Computed values

B6Sb in R-3m was studied in GLLB-SC, where its reciprocal of the direction-averaged inverse hole effective mass equals 0.514 m_e.

GaAl2BN4 in Cm was studied in DFT (LDA), where its reciprocal of the direction-averaged inverse hole effective mass equals 0.621 m_e.

Within DFT (LDA), AlGa$_2$ScO$_6$ in Cm (ε$_{biax}$ = +4.5% in the (001) plane) (remark: doubtful) is found to have a reciprocal of the direction-averaged inverse hole effective mass of 1.139 m_e and a strain-induced change in total energy of 42.97 meV per atom.

Zn4S3Te in P3m1 was studied in PBEsol+D3, where its reciprocal of the direction-averaged inverse hole effective mass equals 0.282 m_e, its polycrystalline shear modulus in the Voigt-Reuss-Hill approximation equals 26.07 GPa, its isotropic Young's modulus in the Voigt–Reuss–Hill (VRH) scheme equals 70.33 GPa, its elastic stiffness c11 equals 113.7 GPa and its elastic stiffness c12 equals 59.79 GPa.

Within DFT-PBE, InBN$_2$ in R3m is found to have a reciprocal of the direction-averaged inverse hole effective mass of 0.306 m_e.

Within WC, Al2PAs in R3m is found to have a reciprocal of the direction-averaged inverse hole effective mass of 0.274 m_e.

Zr$_5$SiN$_8$ in R$\bar{3}$m (10 GPa) was studied in DFT-PBEsol (remark: doubtful), where its reciprocal of the direction-averaged inverse hole effective mass equals 0.589 m_e.

Within rev-vdW-DF2, CdTeMoO$_6$ in P$\bar{4}$2$_1$m (ε$_{biax}$ = +1.2% in the (001) plane) is found to have a reciprocal of the direction-averaged inverse hole effective mass of 1.808 m_e, a strain-induced change in total energy of 1.831 meV per atom and a ⟨σ$_∥$⟩ (tension positive) of 1.959 GPa.

Within DFT-PBEsol, NbLiO$_2$ in P6$_3$/mmc (-1.2% [0001] uniaxial strain) is found to have a reciprocal of the direction-averaged inverse hole effective mass of 0.609 m_e, a strain-induced change in total energy of 1.158 meV per atom and an axial stress under uniaxial loading (tensile positive) of -3.008 GPa.

Within rVV10, SnGe$_4$SeTe$_4$ in R3m is found to have a reciprocal of the direction-averaged inverse hole effective mass of 0.271 m_e.

Within PBE+D3(BJ), HgCd$_2$MgTe$_4$ in Cm (+1.2% [001] uniaxial strain) is found to have a reciprocal of the direction-averaged inverse hole effective mass of 0.170 m_e.

Within DFT-PBE, ordered Ge$_{1.5}$Si$_{1.5}$N$_4$ in Cc (ε$_{biax}$ = +1% in the (010) plane) (remark: doubtful) is found to have a reciprocal of the direction-averaged inverse hole effective mass of 1.566 m_e.

GaSc$_2$N$_3$ in P$\bar{3}$m1 (ε$_{biax}$ = +2.4% in the (0001) plane) was studied in DFT-PBEsol, where its reciprocal of the direction-averaged inverse hole effective mass equals 0.623 m_e, its strain-induced change in total energy equals 18.22 meV per atom and its ⟨σ$_∥$⟩ (tension positive) equals 11.08 GPa.

Within DFT-PBE, Zn$_5$MgO$_6$ in P3m1 (ε$_{biax}$ = +1% in the (0001) plane) is found to have a reciprocal of the direction-averaged inverse hole effective mass of 0.592 m_e, a strain-induced change in total energy of 1.624 meV per atom and a ⟨σ$_∥$⟩ (tension positive) of 2.017 GPa.

BaCaSn2O6 in P4/mmm (on the lattice of SrCaSn2O6) was studied in DFT-PBE (remark: doubtful), where its reciprocal of the direction-averaged inverse hole effective mass equals 1.913 m_e.

Within DFT (LDA), Li2TaNbO6 in R-3 is found to have a reciprocal of the direction-averaged inverse hole effective mass of 1.792 m_e.

ordered Sn$_{0.125}$Si$_{0.875}$C in Cm was studied in DFT-PBEsol, where its reciprocal of the direction-averaged inverse hole effective mass equals 0.686 m_e.

As measured, unstrained PbCsBr3 (Pnma) has a hole mass of 0.26 m_e (angle-resolved photoelectron spectroscopy). cubic PbCsBr$_3$ in Pm$\bar{3}$m (ε$_{biax}$ = +1.5% in the (001) plane) was studied in DFT-PBE, where its reciprocal of the direction-averaged inverse hole effective mass equals 0.189 m_e and its ⟨σ$_∥$⟩ (tension positive) equals 0.646 GPa.

Al$_2$B$_2$N$_3$P in Pmm2 (1 GPa) was studied in rev-vdW-DF2 (remark: doubtful), where its reciprocal of the direction-averaged inverse hole effective mass equals 0.885 m_e.

Within DFT (r2SCAN), Ba2ZrPbO6 in P4/mmm (remark: doubtful) is found to have a reciprocal of the direction-averaged inverse hole effective mass of 0.598 m_e.

Within DFT (r2SCAN), Nb$_2$CaO$_6$ in P4$_2$/mnm is found to have a reciprocal of the direction-averaged inverse hole effective mass of 2.395 m_e.

InGa2BN4 in P3m1 (at 12 GPa) was studied in rev-vdW-DF2, where its reciprocal of the direction-averaged inverse hole effective mass equals 0.572 m_e.

AlGa$_2$N$_3$ in Cm (-1.5% [100] uniaxial strain) was studied in DFT-PBEsol, where its reciprocal of the direction-averaged inverse hole effective mass equals 0.562 m_e, its strain-induced change in total energy equals 2.297 meV per atom and its axial stress under uniaxial loading (tensile positive) equals -4.319 GPa.

ZnMg$_6$S$_7$ in R$\bar{3}$m (ε$_{biax}$ = -1.5% in the (0001) plane) was studied in DFT-PBE (remark: doubtful), where its reciprocal of the direction-averaged inverse hole effective mass equals 1.008 m_e.